Crystal & Space group & System & Functional & Remark & Result & lab value \\
\hline
Ba2O6SnTi & P4/mmm & under biaxial strain of +4.5% in the (001) plane & PBE & - & perpendicular strain ε⊥ along the (001) normal -2.606 % & - \\
cubic perovskite lead metastannate & - & at a pressure of 5 GPa & PBEsol & - & computed minimum direct band gap 2.900 eV & PbSnO3 (Fd-3m) at ambient pressure: band gap = 2.8 eV (powder, UV-vis diffuse reflectance) \\
Al2Ga3InN6 & Pm & ε_[010] = -1%, uniaxial & SevenNet-l3i5 (machine-learned potential) & - & volume per atom 12.0 Å³ per atom & - \\
δ3-molybdenum mononitride & - & under biaxial strain of -0.75% in the (0001) plane & r2SCAN & - & mean density of states in a window of roughly ±0.4 eV centred on EF 0.368 states/eV per atom; strain energy 2.394 meV/atom; mean in-plane normal stress in the tension-positive convention -4.780 GPa & - \\
AsAuClSb & P3m1 & at a pressure of 4 GPa & PBE+D3(BJ) & - & mean density of states in a window of roughly ±0.4 eV centred on EF 0.413 states/eV per atom & - \\
O8Si3Ti & Cmmm & under biaxial strain of -1.6% in the (100) plane & PBEsol & - & cell parameter a 6.070 Å; lattice parameter b 6.023 Å; lattice parameter c 5.431 Å; D_calc 4.350 g/cm³; average nearest-neighbor distance 1.779 Å; shortest Ti–neighbor distance in the first coordination shell 1.896 Å & - \\
AlGa2InO6 & Cm & - & MACE-MPA-0 (machine-learned potential) & - & volume per atom 11.4 Å³ per atom & - \\
zinc metasilicate & R32 & - & PBE+D3(BJ) & - & computed Eg 2.99 eV & - \\
GeO4Si & Pnc2 & - & AM05 & - & computed Eg 3.39 eV & - \\
RbCuO & I4/mmm & started as I-4m2 & PBE & - & computed Eg 1.16 eV & - \\
LaFe9In2 & P4/mbm & - & PBE & - & ΔEf 0.05 eV/atom & - \\
GeSc2Se2Te2 & Imm2 & under biaxial strain of -1% in the (001) plane & PBE & - & computed Eg 0.15 eV & - \\
hexagonal Ge2Sb2Te5 & P-3m1 & - & r2SCAN & doubtful: the gap is so narrow that the bands may be inverted & orientationally averaged effective hole mass (harmonic average) 0.029 m_e & - \\
Pb4SnTe5 & C2/m & - & mBJ & doubtful & effective mass of electrons 0.16 m_e & - \\
CGeNbSn & P3m1 & - & LAK & doubtful: it includes the strain energy of another functional's geometry & ΔEf 0.69 eV/atom & - \\
S5Se3SnTaZr2 & P3m1 & - & r2SCAN & - & mean density of states in a window of roughly ±0.4 eV centred on EF 0.371 states/eV per atom & - \\
ReS4W & - & 2D sheet, uniaxial strain of +2% in the sheet plane, transverse to the shortest primitive vector, no Poisson relaxation & PBE & - & work function φ 4.38 eV & - \\
Mg2Mn3O8 & C2/m & - & WC & - & maximum site-projected spin moment 2.708 μB & - \\
CdGePbTe4 & I-4 & - & PBEsol & - & cell parameter a 7.162 Å; lattice parameter c 9.783 Å; D_calc 5.973 g/cm³; average nearest-neighbor distance 2.712 Å & - \\
rock-salt zinc oxide & - & - & PBE+D3 & - & mean electronic dielectric constant ε∞ 5.520 & ZnO (wurtzite, P63mc): electronic permittivity = 3.75 \\
GaSnO2 & R-3m & at 7.5 GPa & r2SCAN & - & mean density of states in a window of roughly ±0.2 eV centred on EF 0.088 states/eV per atom & - \\
Cu3PS4 & Pmn21 & - & PBEsol & - & volume per atom 16.9 Å³ per atom & volume = 17.52 Å³/atom (diffraction) \\
NbSSe & - & 2D sheet, isotropic in-plane strain of +1.5% & PET-OMAD-S (machine-learned potential) & without LO-TO splitting & highest Γ-point phonon frequency 343 1/cm & - \\
Zn5S4Se & R3m & - & PBEsol & - & cell parameter a 3.825 Å; lattice parameter c 46.99 Å; D_calc 4.467 g/cm³; average nearest-neighbor distance 2.331 Å & - \\
Se5Ta2Te3W2 & P3m1 & under biaxial strain of -1.5% in the (0001) plane & PBE+D3(BJ) & - & strain energy 3.557 meV/atom; mean in-plane normal stress in the tension-positive convention -1.981 GPa & - \\
Al8In2P5Sb5 & Cm & - & r2SCAN & - & orientationally averaged effective hole mass (harmonic average) 0.328 m_e & - \\
magnesium metasilicate & R32 & ε_[1-100] = -2.4%, uniaxial & PBE & - & effective mass of electrons 0.38 m_e & - \\
alpha-cadmium indium selenide & - & ε_[100] = -2.4%, uniaxial & CHGNet 0.3.0 (machine-learned potential) & - & volume per atom 31.3 Å³ per atom & - \\
B2NP & Cm & ε_[001] = -2.4%, uniaxial & r2SCAN+rVV10 & - & strain energy 7.949 meV/atom; uniaxial stress σ (positive in tension) -10.29 GPa & - \\
CsF6Pb2Rb & P4/mmm & - & PBEsol & - & effective mass of electrons 0.44 m_e & - \\
SiSn & P3m1 & - & r2SCAN & - & elastic stiffness c33 147.3 GPa; elastic stiffness c44 32.81 GPa; Poisson's ratio (Voigt–Reuss–Hill average) 0.229; calculated Vickers hardness (empirical relation) 6.350 GPa; speed of sound (longitudinal, polycrystalline) 5.163 km/s; transverse wave speed cT in a polycrystalline solid 3.060 km/s & - \\
HfO4Ta & I-4m2 & at a pressure of 12 GPa & PBEsol & - & mean density of states in a window of roughly ±0.2 eV centred on EF 0.457 states/eV per atom & - \\